Computed values

crystal  symmetry  case  functional  remark  result  measured
YBiO₃  C2/c  tin on the bismuth site, 1 out of 8  DFT-HSE06  doubtful  calculated largest gap near E_F 1.611 eV  YBiO3 (defective fluorite-type cubic, Fm-3m): smallest direct gap = 3.6 eV (film, spectroscopic ellipsometry and optical transmission)
elpasolite Cs₂NaBiCl₆  -  iodine on the chlorine site, 1 out of 18  B3PW91  -  calculated largest gap near E_F 4.855 eV; calculated energy separation between the highest filled and lowest empty states 4.855 eV  undoped Cs2NaBiCl6 (Fm-3m): optical gap = 3.42 eV (UV-vis absorption)
Zn₃Sn₂O₇  Cmc2₁  neutral hydrogen interstitial, periodic cell with 48 atoms  DFT-HSE06  -  calculated largest gap near E_F 2.749 eV; calculated energy separation between the highest filled and lowest empty states 0.000 eV  -
CdZnSi2As4  I-4  -  r2SCAN+rVV10  -  calculated largest gap near E_F 1.286 eV; calculated energy separation between the highest filled and lowest empty states 1.286 eV  -
YClBr₂  C2/m  -  GW (G0W0 from r2SCAN)  -  calculated largest gap near E_F 6.474 eV; calculated energy separation between the highest filled and lowest empty states 6.474 eV  -
hexagonal Ga2S3  P61  Te substituting for S (site 3 of 3), 1 in 18  DFT-PBEsol  -  calculated largest gap near E_F 1.188 eV; calculated energy separation between the highest filled and lowest empty states 1.188 eV  undoped Ga2S3 (Cc): band gap = 3.2 eV
beta-Mg₂V₂O₇  -  arsenic on the oxygen site (site 2 of 7), 7.14% As doping  DFT-PBEsol  doubtful  calculated largest gap near E_F 0.783 eV  -
B8 MgTe  -  beryllium on the magnesium site, 25% Be doping  r2SCAN+D3(BJ)  -  calculated largest gap near E_F 1.535 eV; calculated energy separation between the highest filled and lowest empty states 1.535 eV  undoped MgTe (phase not stated): band gap = 3.5 eV (approximate)
Sn₃F₈  P2₁/c  arsenic on the tin site (6-fold site), 1 out of 12  N12-SX  -  calculated largest gap near E_F 1.656 eV; calculated energy separation between the highest filled and lowest empty states 1.385 eV; total spin moment per cell 1 μB  -
half-Heusler LiZnAs  -  neutral lithium antisite on the zinc site, periodic cell with 48 atoms  DFT-PBEsol  -  calculated largest gap near E_F 0.787 eV; calculated energy separation between the highest filled and lowest empty states 0.000 eV  undoped LiZnAs (F-43m): band gap = 1.51 eV (300 K, optical absorption edge)
Ba₂TiO₄  P2₁/c  cesium on the barium site (6-fold site), 1 out of 8  DD-RSH-CAM  doubtful  calculated largest gap near E_F 3.943 eV  -
In₂Ga₁₄AsP₁₅  Pm  -  SCAN0  -  calculated largest gap near E_F 2.850 eV; calculated energy separation between the highest filled and lowest empty states 2.850 eV  -